First-principles data

- CaYPt4Sn2 (P-6m2, #187), (11-20)-oriented surface, 6.8 Å film: HSE06 hybrid DFT E_vac − EF 4.0 eV
- BaSrAgSb (F-43m, #216), Bi replacing Sb (BiSb), 1 in 8: AM05 (remark: doubtful: it includes the strain energy of another functional's geometry) energy of substitution 0.2 eV
- CoNi5 (P2/m, #10), (001)-oriented surface, 12.0 Å film: DFT (PBEsol) magnetic moment 0.8 μB per atom
- Al4B3P3As4 (R3m, #160), neutral As monovacancy (VAs) (site 3 of 4), 56-atom cell, from the pure elements: DFT (PBEsol) E_form 2.1 eV
- Ba3Pd7In2 (C2/m): HSE06 hybrid DFT near-Fermi-level density of states (DOS, window half-width ≈ 0.4 eV) 0.358 states/eV per atom
- Sc2PtPd (Fm-3m, #225), (110)-oriented surface, 9.2 Å film: MS-PBEl E_vac − EF 3.5 eV
- Bi8TeSe3S2 (Pm, #6): r2SCAN+D3(BJ) mean interatomic distance between selenium and its 3 nearest neighbouring atoms 2.879 Å, mean interatomic distance between tellurium and its 3 nearest neighbouring atoms 3.045 Å
- Mg4Ag3 (R-3), neutral Ag vacancy, 28-atom cell: r2SCAN meta-GGA (remark: doubtful) near-Fermi-level density of states (DOS, window half-width ≈ 0.4 eV) 0.316 states/eV per atom
- AsPN2F4 (Cm, #8): r2SCAN+D3(BJ) ΔHf -1.5 eV/atom
- Mo2RuNi (I4/mmm, #139): PET-OMat-S (machine-learned potential) bulk modulus 254 GPa
- Pd4P (I4_1/a, #88), (110)-oriented surface, 7.2 Å film: DFT-LDA (remark: doubtful: it includes the strain energy of another functional's geometry) surface energy per unit area 1.7 J/m²
- ilmenite-type ZnSiO3: HSE06 hybrid DFT theoretical largest energy gap near the Fermi level 5.937 eV, theoretical HOMO-LUMO gap 5.937 eV
- Ba3Zn2Sn2Pb2 (Cm, #8): PET-OMAD-S (machine-learned potential) bulk modulus 32 GPa
- IrGe (Pnma), (100) surface, 5.6 Å film: HISS+SOC theoretical band gap 0.0 eV [experiment: bulk IrGe (Pnma): band gap 0 eV (a metal, no gap)]
- AgAuSn (F-43m), (110) surface, 9.0 Å film: r2SCAN meta-GGA theoretical band gap 0.0 eV
- Hf2V3Pt (R-3m, #166), neutral Pt on the Hf site (Pt_Hf), 24-atom cell, from the pure elements: r2SCAN meta-GGA E_form 0.5 eV